DFT results

With DD-r2SCANH, we obtain for Ba$_{2}$HfOS$_{3}$ (Immm) a calculated smallest direct gap of 3.130 eV. With MS0, we obtain for AlB$_{4}$N$_{3}$P$_{2}$ (Imm2) a volume of 9.3 Å³ per atom. Calculations on FrOsF$_{6}$ (R$\bar{3}$m) with r2SCANh yield a volume of 19.6 Å³ per atom. Calculations on Zn$_{2}$TiO$_{4}$ (P$\bar{3}$m1) with MACE-MPA-0 (machine-learned potential) yield a lowest optical phonon at the zone centre (negative if imaginary) of -65.48 cm⁻¹. Calculations on TaVPd$_{2}$Si$_{4}$ (P4/mmm) with DFT-HSE06 yield an energy of formation of -0.39 eV per atom. With PET-OMat-S (machine-learned potential), we obtain for TaTi$_{3}$C$_{2}$ (Pm) (remark: without LO-TO splitting) a top optical phonon of 686 cm⁻¹. Calculations on CaLiLuIn (F$\bar{4}$3m) with DFT-PBEsol yield an elastic constant C44 of 40.94 GPa, a Poisson's ratio (Hill average) of 0.227, a longitudinal speed of sound in a polycrystal of 3.785 km/s, a transverse speed of sound in a polycrystal of 2.251 km/s and an elastic Debye temperature of 253.2 K. With PBEsol+D3, we obtain for Al$_{2}$Cl$_{2}$IBr$_{3}$ (P1) (remark: doubtful: it includes the strain energy of another functional's geometry) an energy of mixing from AlClBr2 and AlClI2 in the P1 structure of 6.638 meV/atom. With DFT-PBEsol, we obtain for CaCuTeF (P4/nmm) a hole mass (harmonic mean over directions) of 0.454 m_e, a shear modulus (Hill average) of 16.91 GPa, a Young's modulus (Hill average) of 46.65 GPa, an elastic constant C11 of 121.8 GPa and an elastic constant C12 of 33.70 GPa. Calculations on M'-type LuTaO$_{4}$ with B3PW91 yield a calculated smallest direct gap of 6.293 eV. Calculations on TiNbSnC (P6$_{3}$mc) with DFT-r2SCAN yield a resistivity at 300 K of 27.0 μΩ cm. Calculations on RuPb2 (I4/mcm) (at 4.5 GPa) with DFT-PBEsol yield a volume of 20.5 Å³ per atom. With vdW-DF, we obtain for BiSbSTeSe (Cm) (+1% equibiaxial strain in (100)) an energy relative to the unstrained cell of 1.265 meV/atom and a mean in-plane stress, positive in tension of 0.563 GPa. Calculations on SnPbGe$_{4}$ (Imm2) ([010], [100] shear strain component = +4.5%) with DFT-PBEsol yield a density of states within about 0.2 eV of the Fermi level of 0.183 states/eV per atom, an energy relative to the unstrained cell of 3.061 meV/atom and a shear stress of 0.785 GPa. Calculations on MnFe$_{2}$ (Cmcm) (-1.2% equibiaxial strain in (100)) with DFT-r2SCAN yield a longest distance from Mn to its first shell of neighbours of 2.467 Å and a strain normal to the (100) plane of 0.892 %. With DFT-r2SCAN, we obtain for PbSnSe2 (P4/mmm) a lattice constant a of 4.317 Å, a lattice constant c of 6.100 Å, a density of 7.068 g/cm³, a mean distance to the nearest neighbour of 3.050 Å, a shortest distance from Pb to its first shell of neighbours of 3.050 Å and a longest distance from Pb to its first shell of neighbours of 3.053 Å. With DFT-PBEsol, we obtain for Ta$_{2}$Zr$_{2}$CN (P3m1) a bulk modulus of 202 GPa. Calculations on YNi2Al (P63/mmc) with DFT-HSE06 yield a calculated band gap of 0.00 eV. Calculations on PtS (P4$_{2}$/m) ((001) in-plane biaxial strain of +1.5%, no out-of-plane cell relaxation) with GFN1-xTB (tight binding) yield an energy relative to the unstrained cell of 7.331 meV/atom and a mean in-plane stress, positive in tension of 4.239 GPa. Calculations on Ga$_{2}$Al$_{2}$As$_{3}$Sb (Cmm2) with DFT-HSE06 yield a lattice constant a of 8.206 Å, a lattice constant b of 8.213 Å, a lattice constant c of 5.800 Å, a density of 4.587 g/cm³, a mean distance to the nearest neighbour of 2.497 Å and a shortest distance from Sb to its first shell of neighbours of 2.594 Å. Calculations on fluorite-type PtAl2 (Fm-3m) with SevenNet-l3i5 (machine-learned potential) yield a volume of 17.5 Å³ per atom. Experimentally, it has a volume of 17.20 Å³/atom (diffraction). With DFT-HSE06, we obtain for Mg$_{2}$STe (I$\bar{4}$2d) (pressure: 2 GPa) a calculated band gap of 3.54 eV. With DFT-r2SCAN, we obtain for Mn$_{2}$Co$_{3}$RuSn$_{2}$ (Fmmm) a net moment of 1.20 μB per atom. With DFT-PBEsol, we obtain for YLiSe$_{2}$ (P$\bar{3}$m1) a hole mass (harmonic mean over directions) of 0.403 m_e, a shear modulus (Hill average) of 27.63 GPa, a Young's modulus (Hill average) of 68.02 GPa, an elastic constant C11 of 99.26 GPa and an elastic constant C12 of 30.14 GPa. With r2SCAN+D3(BJ), we obtain for wurtzite-kesterite Cu$_{2}$ZnSiS$_{4}$ (+2.4% equibiaxial strain in (100)) an energy relative to the unstrained cell of 8.586 meV/atom and a mean in-plane stress, positive in tension of 3.184 GPa. With DFT-PBEsol, we obtain for Cd$_{2}$HgS$_{3}$ (Imm2) an energy of formation of -0.47 eV per atom. Calculations on WNiB (Cmcm) with DFT-PBEsol yield a resistivity at 300 K of 15.3 μΩ cm. Calculations on ScGe$_{2}$ (Cmcm) (uniaxial strain ∥ [001]: +3.6%, transverse dimensions constant) with LDA (VWN) yield a calculated band gap of 0.00 eV. In experiments on unstrained ScGe2 (Cmcm), the band gap is 0 eV (a metal, no gap). Calculations on Ni₃AgN (Pm-3m) with DFT (LDA) yield a net moment of 0.00 μB per atom. With HSE06+BSE, we obtain for HfTiO4 (P2/c) a refractive index at 589 nm with excitons of 2.315. Measurements on HfTiO4 (orthorhombic, Pbcn) find a refractive index of 2.08 (film, at 550 nm, as deposited, XPS Hf:Ti 0.48:0.52). Calculations on FeGeN2 (P63/mmc) with DFT-PBEsol (remark: without LO-TO splitting) yield a top optical phonon of 729 cm⁻¹. With DFT-HSE06, we obtain for Ag2VPO6 (C2/m) (+2% biaxial strain in the (010) plane) a calculated band gap of 3.40 eV.